Simulation summary

We ran LDA on Zn2SSe in P-4m2 (-2% biaxial strain in the (001) plane) and found that its energy relative to the unstrained cell is 5.080 meV/atom and its mean in-plane stress, positive in tension is -1.977 GPa.
When Na2KSb in Fm-3m, #225 (pressurized to 6 GPa) is calculated with GW (G₀W₀@PBE), the computed smallest direct gap is 2.769 eV. Experiment gives Na2KSb (cubic, Fm-3m) a band gap of 1.0 eV (p-type photocathode).
When O3-RhNaO2 in R-3m, #166 (-4.5% (0001) biaxial strain) is calculated with GW (G₀W₀@PBEsol), the computed band gap is 2.68 eV. Experimentally, unstrained RhNaO2 (R-3m) has a band gap of 1.8 eV (298 K, UV-vis diffuse reflectance).
When wurtzite zinc(II) oxide (pressurized to 5 GPa) is calculated with PBEsol, the change in volume is -3.131 %.
We ran WC on L12 Ag3Mg (-2.4% (001) biaxial strain) and found that its volume is 17.1 Å³ per atom. In the lab, unstrained Ag3Mg (Pm-3m) shows a volume of 17.34 Å³/atom (diffraction).
We ran PBEsol on fluorite-type stannic oxide in Fm-3m, #225 and found that its formation energy is -1.56 eV per atom. As measured, SnO2 (tetragonal, P42/mnm) has a formation enthalpy of -577.6 kJ/mol (298.15 K).
When antifluorite rubidium sulphide is calculated with PET-OMat-S (machine-learned potential), the mean lattice thermal conductivity at 300 K is 1.893 W/(m K) and the mean lattice thermal conductivity at 300 K with a single isotope of each element is 1.901 W/(m K).
When HfTaTi2N4 in I-4m2 is calculated with PBE, the density of states within about 0.2 eV of the Fermi level is 0.435 states/eV per atom.